Fe₆RhGaN₂ (space group R3̄m) was studied in r²SCAN, where its volume equals 11 Å³ per atom.
Within r²SCAN, Be3Al2C3 (space group R3m) is found to have a volume of 8 Å³ per atom.
tetragonal Ba2YCu3O6 (space group P4/mmm) was studied in r²SCAN, where its volume equals 15 Å³ per atom. As measured, Ba2YCu3O6 (P4/mmm) has a volume of 14.75 Å³/atom (diffraction).
Within r²SCAN+rVV10, SnMo2Se5 (space group P21) is found to have a volume of 23 Å³ per atom.